Calculated properties

r²SCAN predicts that PbSnSr₈O₁₂ (R3̄, no. 148) (uniaxially strained by +1% along [112̄0]) has a strong-absorption onset (α = 10 μm⁻¹) of 3.533 eV, a reflectance R at λ = 589 nm of 11.71 %, a refractive index at 589 nm of 2.041, a 589 nm extinction coefficient of 0.000, a refractive index at 193 nm of 2.074 and a 193 nm extinction coefficient of 0.926.
PBEsol0 predicts that GeCl3 (R-3) (at 2 GPa) has a strong-absorption onset (α = 10 μm⁻¹) of 5.621 eV and a 589 nm extinction coefficient of 0.000.
SG4 gives Sc₂Ge₂O₅ (P3̄m1, no. 164) (remark: doubtful: the k-mesh, or the interpolation on it, may be too coarse) a strong-absorption onset (α = 10 μm⁻¹) of 2.221 eV.
DD-r2SCANH gives BaZrO₃ (BZO) (I4/mcm, no. 140) (+6.75% shear deformation between [100] and [001]) a strong-absorption onset (α = 10 μm⁻¹) of 6.049 eV, a reflectance R at λ = 589 nm of 12.35 %, a refractive index at 589 nm of 2.084, a 589 nm extinction coefficient of 0.000, a refractive index at 193 nm of 2.719 and a 193 nm extinction coefficient of 0.326.
HSE06 predicts that 4H-zinc(II) sulfide (biaxially strained by +1% in the (112̄0) plane, cell otherwise fixed) has a strong-absorption onset (α = 10 μm⁻¹) of 4.653 eV, a reflectance R at λ = 589 nm of 15.48 %, a refractive index at 589 nm of 2.298, a 589 nm extinction coefficient of 0.000, a refractive index at 193 nm of 2.922 and a 193 nm extinction coefficient of 1.206. In the lab, unstrained ZnS (F-43m) shows a refractive index of 2.26 (infrared ATR crystal).
evGW0@r2SCAN predicts that Cd₂SeS (Pmc2₁, no. 26) has a strong-absorption onset (α = 10 μm⁻¹) of 3.270 eV, a reflectance R at λ = 589 nm of 20.24 %, a refractive index at 589 nm of 2.615, a 589 nm extinction coefficient of 0.216, a refractive index at 193 nm of 2.069 and a 193 nm extinction coefficient of 1.492. Measurements on Cd2SeS (alloy, P63mc) find a refractive index of 2.35 (film, transmission).
PBEsol gives AlCdF₅ (Immm, no. 71) (cell parameters taken from CuAlF₅) a strong-absorption onset (α = 10 μm⁻¹) of 6.999 eV, a reflectance R at λ = 589 nm of 3.590 %, a refractive index at 589 nm of 1.468, a 589 nm extinction coefficient of 0.000, a refractive index at 193 nm of 1.659 and a 193 nm extinction coefficient of 0.034.
DD-r2SCANH gives TiZrSr₂O₆ (P4/mmm, no. 123) (cell parameters taken from Ba₂ZrTiO₆) a strong-absorption onset (α = 10 μm⁻¹) of 4.840 eV, a reflectance R at λ = 589 nm of 12.42 %, a refractive index at 589 nm of 2.088, a 589 nm extinction coefficient of 0.000, a refractive index at 193 nm of 1.935 and a 193 nm extinction coefficient of 0.734.
HSE06 predicts that Sn4PbMgSe6 (C2/m) has a strong-absorption onset (α = 10 μm⁻¹) of 1.474 eV, a reflectance R at λ = 589 nm of 52.18 %, a refractive index at 589 nm of 5.158, a 589 nm extinction coefficient of 2.285, a refractive index at 193 nm of 1.058 and a 193 nm extinction coefficient of 1.586.
PBEsol0 gives PbGe₃Te₄ (R3m, no. 160) (P = 1 GPa) a strong-absorption onset (α = 10 μm⁻¹) of 1.899 eV, a reflectance R at λ = 589 nm of 53.64 %, a refractive index at 589 nm of 6.227, a 589 nm extinction coefficient of 1.224, a refractive index at 193 nm of 1.226 and a 193 nm extinction coefficient of 2.270.
HSE06 gives BaGeAs₂O₈ (C2/m, no. 12) a strong-absorption onset (α = 10 μm⁻¹) of 6.323 eV, a reflectance R at λ = 589 nm of 7.461 %, a refractive index at 589 nm of 1.752, a 589 nm extinction coefficient of 0.000, a refractive index at 193 nm of 2.109 and a 193 nm extinction coefficient of 0.170.
PBEsol predicts that U₂RbKO₆ (Fm3̄m, no. 225) (uniaxially strained by +3% along [111]) has a strong-absorption onset (α = 10 μm⁻¹) of 3.067 eV, a reflectance R at λ = 589 nm of 17.52 %, a refractive index at 589 nm of 2.439, a 589 nm extinction coefficient of 0.002, a refractive index at 193 nm of 1.803 and a 193 nm extinction coefficient of 1.170.